Q: What does PET-OMat-S (machine-learned potential) give for Ga2AlAs3 in Cc?
A: The volume is 24 Å³/atom.

Task: estimate the PBEsol result for Ti5Al2C3 MAX phase.
Answer: volume 13 Å³/atom

Task: estimate the PET-MAD-S 1.6 (machine-learned potential) result for Fe1 La1 Si1 in P4/nmm (at 15 GPa).
Answer: volume 16 Å³/atom

Task: estimate the PBE result for Ti8CN7 in Cmmm (+3% biaxial strain in the (001) plane).
Answer: volume 10 Å³/atom

Task: estimate the PET-OMAD-S (machine-learned potential) result for TiW3C2N2 in P3m1 (+0.8% uniaxial strain along [1-100]).
Answer: volume 10 Å³/atom

Task: estimate the LDA result for Hg6ZnS7 in I-4m2.
Answer: volume 24 Å³/atom

Q: What does PBEsol give for SnSiC2 in P63mc?
A: The volume is 13 Å³/atom.

Q: What does r2SCAN give for In1 Na1 Te2 in I4/mcm?
A: The volume is 32 Å³/atom.
Measurements on it find a volume of 31.53 Å³/atom (diffraction).

Q: What does PBE give for inverse perovskite Sc3InN?
A: The volume is 18 Å³/atom.
In experiments on it, the volume is 17.60 Å³/atom (diffraction).

Task: estimate the PBE result for BaPtIn in P-6m2.
Answer: volume 30 Å³/atom

Task: estimate the PBE+D3(BJ) result for N2 Si1 Zn1 in R-3m.
Answer: volume 9 Å³/atom

Task: estimate the PBEsol result for Mo2 N3 Ru1 in Cmc21.
Answer: volume 10 Å³/atom

Q: What does PBE give for Ni4 Ru1 Si10 in Immm?
A: The volume is 14 Å³/atom.

Q: What does LDA give for B4 Mn1 in Immm (no spin)?
A: The volume is 7 Å³/atom.
In experiments on B4 Mn1 (C2/m), the volume is 7.33 Å³/atom (diffraction).

Task: estimate the MACE-MPA-0 (machine-learned potential) result for P1 Ta1 in P63/mmc (at 2.5 GPa).
Answer: volume 15 Å³/atom

Q: What does r2SCAN give for antifluorite Li2Te in Fm-3m (at 0.5 GPa)?
A: The volume is 23 Å³/atom.
Measurements on Li2Te (Fm-3m) at ambient pressure find a volume of 22.93 Å³/atom (diffraction).